In experiments on Nb3LiO8 (P21/c), the band gap is 3.89 eV (powder, optical absorption edge). With DFT-HSE06, we obtain for Nb3LiO8 (space group P21/c) a computed band gap E_g of 4.73 eV.
With DFT-r2SCAN, we obtain for CdCs6Se4 (space group P63mc) a computed band gap E_g of 2.01 eV.
Calculations on Ga2GeTe (space group I-42d) with DD-r2SCANH with spin-orbit coupling yield a computed band gap E_g of 0.83 eV.
With r2SCAN+rVV10, we obtain for Pt3Ac4Te (space group P63/mmc) a computed band gap E_g of 0.00 eV.
Calculations on Zn7PdO16 (space group R-3) with DFT-HSE06 yield a computed band gap E_g of 3.13 eV.
With DFT-HSE06, we obtain for WAu3Sr2Ba8O16 (space group P-4m2) a computed band gap E_g of 1.41 eV.
Calculations on Hf2NaN3 (space group Cmcm) with DFT-HSE06 yield a computed band gap E_g of 1.62 eV.
Measurements on PdErSb (F-43m) find a band gap of 0.28 eV (polycrystal, Arrhenius slope of high-temperature resistivity). With DFT-HSE06, we obtain for PdErSb (space group F-43m) (remark: 4f levels left out) a computed band gap E_g of 0.42 eV.
Calculations on Ti7ZrBa8O24 (space group I4mm) with DFT-HSE06 yield a computed band gap E_g of 3.35 eV.
With r2SCAN+rVV10, we obtain for AuCuNa (space group Imma) a computed band gap E_g of 0.00 eV.
With DFT-HSE06, we obtain for Al35WN36 (space group Cm) a computed band gap E_g of 1.57 eV.
With r2SCAN+rVV10, we obtain for GaCs2F5 (space group Pnma) a computed band gap E_g of 6.75 eV.